| formula | space group | functional | r2SCAN high-frequency relative permittivity | measured |
|---|---|---|---|---|
| SnZn12Mg3Se16 | I-4m2 | r2SCAN | 6.29 | - |
| rock-salt lead telluride | Fm-3m | r2SCAN | 23.46 | electronic permittivity = 33.4 (5e+17 carriers per cm³, 300 K, p-type) |
| Sb4Te2SeS3 | Pmc2_1 | r2SCAN | 17.46 | - |
| Ga7Mg16TlP8N32 | Cm | r2SCAN | 4.49 | - |
| Ga3InSe4 | P3m1 | r2SCAN | 6.97 | - |
| Na2PdO2 | Immm | r2SCAN | 4.23 | - |
| VBO4 | I-4 | r2SCAN | 3.43 | - |
| SnCd2GeP4 | I-4 | r2SCAN | 10.65 | - |
| δ-strontium metasilicate | - | r2SCAN | 2.73 | - |
| orthorhombic silver indium sulfide | - | r2SCAN | 6.42 | - |
| Al2Cd5Te8 | I-4m2 | r2SCAN | 7.30 | - |
| AlInBa2O5 | P6_3/mmc | r2SCAN | 3.53 | - |
| orthorhombic tin selenide | Pnma | r2SCAN | 14.98 | electronic permittivity = 16 (single crystal, along c, 295 K, far-infrared reflectance) |
| SnCdAg2SeS3 | Cm | r2SCAN | 7.39 | - |
| SnBaLi2Te4 | I-42m | r2SCAN | 6.95 | - |
| TlAgZn2S4 | I-42m | r2SCAN | 7.52 | - |
| PZT 75/25 | Pm | r2SCAN | 5.64 | - |
| Na3GeTe3 | P2_1/c | r2SCAN | 5.97 | - |
| AuAgBa4O6 | Cmcm | r2SCAN | 4.96 | - |
| α-phosphorus sesquisulfide | Pnma | r2SCAN | 4.64 | - |
| Hg2SiO4 | Fddd | r2SCAN | 4.09 | - |
| AlInAg2Te4 | I-4 | r2SCAN | 8.40 | - |
| GaScO3 | C2/m | r2SCAN | 3.85 | - |
| Ta12CuAg3O32 | P222 | r2SCAN | 5.82 | - |
| LaSi2P6 | Cmc21 | r2SCAN | 11.03 | - |
| CsSb3O8 | C2/c | r2SCAN | 2.91 | - |
| Ca2Rb3F7 | P4_2/mnm | r2SCAN | 2.05 | - |
| Mg3CaO4 | Cmmm | r2SCAN | 3.24 | - |
| epsilon-bismuth oxide | - | r2SCAN | 5.13 | - |
| ZnNa2Si2O6 | Fdd2 | r2SCAN | 2.50 | - |
| indium monotelluride | P6_3/mmc | r2SCAN | 8.95 | - |
| SnS2 | Fd-3m | r2SCAN | 6.32 | SnS2 (P-3m1): electronic permittivity = 5.7 (along c) |